| crystal | symmetry | system | theory | remark | result | observed |
|---|---|---|---|---|---|---|
| monoclinic Au₂BiAsO₈ | C2 | +3% strain along [100], no Poisson relaxation | DFT (PBE) | - | electron effective mass m* 1.56 m_0 | - |
| monoclinic Ti₅Mo₂C₃N₄ | Cm | biaxially strained by +3% in the (001) plane | DFT-LDA | - | N(E) within ~0.4 eV of E_F 0.443 states/eV per atom | - |
| TaAlW5Mo | R3m | - | LAK | doubtful: it includes the strain energy of another functional's geometry | formation energy 0.03 eV/atom | - |
| trigonal C₅Si₇ | P3m1 | - | SevenNet-l3i5 (machine-learned potential) | without LO-TO splitting | highest optical phonon frequency at Γ 897 cm⁻¹ | - |
| fluorite-type TiH₂ | - | -1.2% uniaxial deformation along [111] | PET-MAD-S 1.6 (machine-learned potential) | - | ΔE vs. the undeformed cell 0.322 meV atom⁻¹; axial stress under uniaxial loading (tensile positive) -1.184 GPa | - |
| orthorhombic Sn₂AsBr | Amm2 | +1.5% uniaxial deformation along [100] | rev-vdW-DF2 | - | cell volume per atom 27.9 Å^3/atom | - |
| tetragonal Li₃PS₂Se₂ | P-42₁m | ordering with Cmm2 symmetry, 29% of pairs unlike | DFT (PBE) | - | electron effective mass m* 0.71 m_0 | - |
| monoclinic TiNbNO₃ | P2₁ | - | DFT (PBEsol) | - | average nearest-neighbor distance at the 7-coordinate Ti site 2.050 angstrom | - |
| tetragonal Sr₂ZrTiO₆ | I4/m | -0.75% uniaxial deformation along [110] | HSE06 hybrid DFT | - | theoretical band gap E_g 4.15 eV | - |
| orthorhombic HfZrTi₂O₈ | Cmm2 | -1% uniaxial deformation along [100] | DFT (PBEsol) | - | cell volume per atom 11.4 Å^3/atom | - |
| YSc2In2N5 | Imm2 | - | r2SCAN meta-GGA | - | cell volume per atom 12.6 Å^3/atom | - |
| rock-salt ZrC | Fm-3m | +1.6% biaxial strain in the (110) plane | r2SCAN meta-GGA | - | cell volume per atom 13.4 Å^3/atom | unstrained ZrC (Fm-3m): volume = 12.98 Å³/atom (298 K, diffraction) |
| cubic Mn₆FeCu | Pm-3 | - | PET-OMat-S (machine-learned potential) | - | formation energy 0.07 eV/atom | - |
| TiIn3O6 | R3 | +1.2% uniaxial strain along [11-20] | SevenNet-l3i5 (machine-learned potential) | - | ΔE vs. the undeformed cell 0.793 meV atom⁻¹; axial stress under uniaxial loading (tensile positive) 1.669 GPa | - |
| rhombohedral MgCdZn₃Se₅ | R3m | - | DFT (PBE) | - | cell volume per atom 25.4 Å^3/atom | - |
| HgZnSe2 | P63mc | - | DFT-LDA | - | B_0 62 GPa | - |
| Ca2Cd3As3 | P4mm | on the lattice of Ca2In3As3 | DFT-LDA | - | N(E) within ~0.2 eV of E_F 0.457 states/eV per atom | - |
| orthorhombic ordered W₀.₂₅Mo₀.₇₅O₂ | Pmm2 | - | DFT-LDA | doubtful: it includes the strain energy of another functional's geometry | formation energy -2.29 eV/atom | - |
| CuTaS3 | Pnma | +1% biaxial strain in the (001) plane | SevenNet-0 (machine-learned potential) | - | cell volume per atom 20.4 Å^3/atom | unstrained CuTaS3 (Pnma): volume = 19.80 Å³/atom (diffraction) |
| monoclinic ScAlTa₂O₈ | P2 | - | rSCAN | - | theoretical lowest direct bandgap 4.299 eV | - |
| BN | - | 2D sheet, strained +3% along both in-plane axes | MACE-MPA-0 (machine-learned potential) | - | ΔE vs. the undeformed cell 37.53 meV atom⁻¹; mean normal membrane stress (tension positive) 6.888 N/m | - |
| tetragonal ordered Cd₀.₂₅Hg₀.₇₅Br₂ | P-42m | biaxially strained by +1% in the (001) plane | PBE+D3(BJ) | - | unit-cell parameter a 5.971 angstrom; lattice parameter c 11.21 angstrom; volumetric mass density 5.621 g cm⁻³; average nearest-neighbor distance 2.655 angstrom; minimum distance from Br to its nearest neighbors 2.635 angstrom; longest Br–neighbour distance in the first coordination sphere 2.671 angstrom | - |
| trigonal InAuB₂C₂ | P-3m1 | using the InHgB₂C₂ cell parameters | r2SCAN+rVV10 | - | N(E) within ~0.2 eV of E_F 0.320 states/eV per atom | - |
| tetragonal NiFe | I4₁/amd | - | DFT-LDA | - | theoretical band gap E_g 0.00 eV | - |